B11 TiCu; PBEsol; DOS within ~0.2 eV of EF 0.618 states/eV per atom; average electron speed at the Fermi level 3.678 10⁵ m/s
F1 H2 In1 [P4/mmm], (001) plane strained biaxially by -1.5%; PBEsol; cell volume per atom 14.8 Å³ per atom
Br1 I2 K3 [P3̄m1]; MACE-MPA-0 (machine-learned potential); ΔEf -1.71 eV/atom
GeSi2 [P-3m1]; TPSS; calculated E_gap 0.39 eV
Mn4 O8 Zn1 [C2/m]; revPBE; largest single-site spin moment (m_max) 3.941 Bohr magnetons
L12 Ag₃In; SevenNet-0 (machine-learned potential); cell volume per atom 19.0 Å³ per atom [observed: volume 17.79 Å³/atom (diffraction)]
In1 N5 Sc4 [Immm], (010)-plane biaxial strain: +1.6%, cell clamped out of plane; LDA; strain energy 8.949 meV/atom; average in-plane stress (tensile positive) 7.597 GPa
cubic CsPbF₃; PBE+SOC; calculated min. direct gap 1.616 eV